First-principles data

Crystal	Space group	Case	Functional	Remark	Result	observed
orthorhombic LaZn2GaGe	Imm2	-	DFT-r2SCAN	-	theoretical band-gap energy 0.00 eV	-
rhombohedral Mo2Cr3Fe	R-3m	uniaxially strained by +3% along [11-20]	DFT-HSE06	-	cell volume per atom 12.5 A^3/atom	-
cubic antiperovskite Ca3SnO	-	-	DFT (LDA)	-	cell volume per atom 20.8 A^3/atom	volume = 22.59 Å³/atom (diffraction)
trigonal PbGe8Si3	P3m1	P = 1 GPa	GFN1-xTB (tight binding)	-	cell volume per atom 24.7 A^3/atom	-
orthorhombic Mg3ZnSe4	Amm2	-	PET-OMat-S (machine-learned potential)	-	bulk elastic modulus 47 GPa	-
tetragonal NiAlCu2	I-4m2	-	DFT-PBEsol	without LO-TO splitting	highest phonon wavenumber at q = 0 (without LO–TO splitting) 315 cm-1	-
rhombohedral PbSi6C2Ge5	R3m	-	MACE-MPA-0 (machine-learned potential)	-	elastic constant C44 23.95 GPa; Voigt-Reuss-Hill Poisson ratio ν_VRH 0.323; longitudinal wave velocity of the polycrystalline aggregate 5.085 km s⁻¹; speed of sound (shear waves, polycrystal) 2.598 km s⁻¹; Debye temperature derived from elastic moduli 320.8 K	-
tetragonal Pt5InAl4	P4/mmm	-	DFT (LDA)	-	DOS within ~0.2 eV of EF 0.307 states/eV per atom	-
Ga2AlN2P	Imm2	+1.5% biaxial strain in the (100) plane	DFT-HSE06	-	lattice parameter a 3.361 Å; unit-cell edge length b 10.28 Å; c-axis lattice parameter 4.861 Å; volumetric mass density 4.457 g/cm3; mean NN distance 2.008 Å; distance from gallium to the closest atom in its first coordination shell 1.985 Å	-
Zn5S4Te	R3m	at 4.5 GPa	Stillinger-Weber (force field)	-	cell volume per atom 21.0 A^3/atom	-
cubic Tl3VSe4	I-43m	(111) plane strained biaxially by +4.5%	DFT-r2SCAN	-	cell volume per atom 31.2 A^3/atom	-
cubic TiNiCuAl	F-43m	+1% (001) biaxial strain, out-of-plane dimension fixed	optB86b-vdW	-	DOS within ~0.2 eV of EF 0.531 states/eV per atom; mean carrier speed at the Fermi energy 3.090 10⁵ m/s; total energy per atom referenced to zero strain 2.513 meV per atom; direction-averaged in-plane stress σip (positive for tension) 3.172 GPa	-
rhombohedral H4PbNCl3	R3	P = 4 GPa	DFT-PBEsol	without LO-TO splitting	highest phonon wavenumber at q = 0 (without LO–TO splitting) 3291 cm-1	-
BaCu2SiTe3Se	Cm	-	DFT-r2SCAN	-	formation energy -0.61 eV/atom	-
trigonal VMn3Sn2C2	P3m1	lattice fixed to that of VMn3Ga2C2	DFT-r2SCAN	-	lowest optical phonon frequency at Γ (imaginary shown as negative) 85.57 cm-1	-
monoclinic AlGa3P3As	Pm	-	DFT-r2SCAN	-	mean Ga-site bond distance (CN = 4) 2.387 Å	-
rhombohedral ZrS2	R-3m	-	HSE06+D3(BJ)	without LO-TO splitting	highest phonon wavenumber at q = 0 (without LO–TO splitting) 372 cm-1	ZrS2 (P-3m1): highest zone-centre phonon = 335 cm⁻¹ (Raman at room temperature)
tetragonal CuAgZnSiSe4	I-4	-	HISS+SOC	-	cell volume per atom 22.6 A^3/atom	-
tetragonal InGa3As4	I-42m	P = 3 GPa	DFT-HSE06	-	volume change -3.950 %	-
rhombohedral CuAlSi2O6	R32	-	DFT-r2SCAN	-	me* 0.37 m₀	-
tetragonal MgScZr	I4mm	-	DFT-r2SCAN	-	lowest optical phonon frequency at Γ (imaginary shown as negative) 184.0 cm-1; ab-plane electron-phonon resistivity at 300 K 34.94 uOhm cm; ρc (phonon-limited, 300 K) 83.67 uOhm cm; electron-phonon interaction constant lambda 0.426; mean free path of electrons at 300 K 6.943 nm	-
cubic WAl3	Pm-3m	-	SevenNet-l3i5 (machine-learned potential)	-	lowest optical phonon frequency at Γ (imaginary shown as negative) 165.8 cm-1	-
hexagonal CaMgAl	P-62m	-	rSCAN	doubtful: it includes the strain energy of another functional's geometry	formation energy -0.20 eV/atom	-
tetragonal Zn4IrCu	I4/mmm	-	PET-OMat-S (machine-learned potential)	-	cell volume per atom 17.0 A^3/atom	-